Simulation summary

Compound; Space group; Case; Method; Remark; Result; expt.
CuYS2; P-4m2, tetragonal; -; r2SCANh; -; "computed minimum vertical band gap 2.706 eV; median energy of optical transitions 6.195 eV"; -
rutile GeO2; -; -; DFT (PBEsol); -; "lowest zone-center optical phonon frequency (negative if imaginary) 151.3 cm⁻¹; relative permittivity εr (electronic contribution, averaged over directions) 4.404; zero-frequency electronic refractive index (directional average) 2.099"; electronic permittivity = 4.4 (along c), refractive index = 2.016 (crystalline, 6-coordinated Ge, at 589 nm, mean over crystal directions if anisotropic)
Rb2HgSnSe4; I-42m, tetragonal; on the lattice of K2HgSnSe4; DFT (PBEsol); -; computed minimum vertical band gap 1.503 eV; -
GeSbTe3; P2_1/m, monoclinic; +0.75% shear strain between [010] and [100]; DFT-LDA; doubtful; density of states N(E) averaged over approximately EF ± 0.2 eV 0.575 states/eV per atom; -
AuSO4; I-4, tetragonal; -; DFT (PBEsol); -; average volume per atom 13.5 Å³ per atom; AuSO4 (Pbca): volume = 14.71 Å³/atom (diffraction)
C2H7N3S2; P-1; at 2 GPa; r2SCAN+rVV10; doubtful; hole eff. mass (directional harmonic avg.) 3.655 m_e; -
rock salt HfC; -; -; MACE-MPA-0 (machine-learned potential); -; "G_Hill 205.0 GPa; Hill-averaged Young's modulus 496.9 GPa; C11 570.0 GPa; C12 146.5 GPa; C44 200.5 GPa; VRH Poisson's ratio 0.212"; shear modulus = 195 GPa (B1 NaCl, 298 K), Young's modulus = 428 GPa (nanoindentation), C11 = 500 GPa, C12 = 114 GPa (B1 NaCl, 298 K), C44 = 180 GPa (B1 NaCl, 298 K), Poisson's ratio = 0.17 (298 K, approximate value)
C12O12Ru4S4; I-43m; at 1.5 GPa; optB88-vdW; -; average volume per atom 14.8 Å³ per atom; -